Calculated properties

compound & space group & case & method & remark & result & expt. \\
\hline
MgMnSn intermetallic & P4/nmm & In-on-Sn substitution, 1 in every 8 substituted & DFT (r2SCAN) & - & density of states within about 0.4 eV of the Fermi level 0.435 states/eV per atom; spin polarisation near the Fermi level -26.22 %; net spin moment of the cell 31.04 μB; largest spin moment on one atom 4.081 μB & - \\
Sr$_{2}$Pt$_{4}$CuAl$_{3}$ intermetallic & P$\bar{4}$m2 & Ga-on-Al substitution (4-fold site), 1 in every 12 substituted & DFT (PBEsol) & - & density of states within about 0.4 eV of the Fermi level 0.451 states/eV per atom & - \\
Ca$_{2}$TiNi$_{3}$As$_{4}$ (calcium titanium nickel arsenide) & C222 & - & DFT (LDA) & doubtful: the average over energy may be far from the value at the Fermi level itself, and can even change the other way & density of states within about 0.4 eV of the Fermi level 0.500 states/eV per atom & - \\
PtNi3Si5 & P3m1 & neutral Ni vacancy (next to 1 Pt and 7 Si), 36-atom cell & hybrid DFT (HSE06) & - & density of states within about 0.4 eV of the Fermi level 0.250 states/eV per atom & - \\
HfTi$_{4}$Al$_{2}$C$_{3}$ (hafnium titanium aluminum carbide) & R$\bar{3}$m & neutral Al on the C site (next to 6 Ti), 40-atom supercell & r2SCAN+SOC & - & density of states within about 0.4 eV of the Fermi level 0.360 states/eV per atom & - \\
1T-SiTe$_{2}$ & - & - & hybrid DFT (HSE06) & - & density of states within about 0.4 eV of the Fermi level 0.353 states/eV per atom & - \\
RhCo$_{5}$Al$_{6}$ intermetallic & P4/mmm & In-on-Al substitution (site 1 of 3), 1 in every 24 substituted & DFT (PBEsol) & - & density of states within about 0.4 eV of the Fermi level 0.483 states/eV per atom & - \\
ScNi$_{4}$Ga intermetallic & F$\bar{4}$3m & neutral Ga-site vacancy, 24-atom supercell & MN12-L & - & density of states within about 0.4 eV of the Fermi level 0.708 states/eV per atom & - \\
Ga$_{8}$N$_{3}$P$_{3}$Sb$_{2}$ & Pm & neutral Ga-site vacancy (site 2 of 8), 32-atom supercell & DFT (r2SCAN) & - & density of states within about 0.4 eV of the Fermi level 0.118 states/eV per atom & - \\
NbCrN (niobium chromium nitride) & P4/nmm & Al-on-Cr substitution, 1 in every 8 substituted & DFT (PBEsol) & - & density of states within about 0.4 eV of the Fermi level 0.440 states/eV per atom & - \\
HfNi$_{2}$Si$_{2}$ (hafnium nickel silicide) & I4/mmm & Li-on-Si substitution, Li doping level: 10% & DFT (r2SCAN) & - & density of states within about 0.4 eV of the Fermi level 0.572 states/eV per atom & - \\
TiCoGe$_{2}$ (titanium cobalt germanide) & P4/nmm & - & hybrid DFT (HSE06) & - & density of states within about 0.4 eV of the Fermi level 0.393 states/eV per atom & - \\
Pt$_{5}$NiGe$_{4}$ (platinum nickel germanide) & Amm2 & neutral Pt-site vacancy (site 3 of 3), 30-atom supercell & r2SCAN+SOC & - & density of states within about 0.4 eV of the Fermi level 0.389 states/eV per atom & - \\
Ta6NbN7 & Pm & W substituting for Ta (site 2 of 3), 1 in 12 & DFT (r2SCAN) & - & density of states within about 0.4 eV of the Fermi level 0.095 states/eV per atom & - \\
Sr7Pd2Ag2 & Imm2 & - & HSE03 & - & density of states within about 0.4 eV of the Fermi level 0.540 states/eV per atom & - \\
DyIr2Si2 & I4/mmm, tetragonal & - & hybrid DFT (HSE06) & - & density of states within about 0.4 eV of the Fermi level 0.238 states/eV per atom; spin polarisation near the Fermi level 0.63 %; largest spin moment on one atom 5.051 μB & ordered moment 10 μB (for Dy, neutron diffraction and Mössbauer study) \\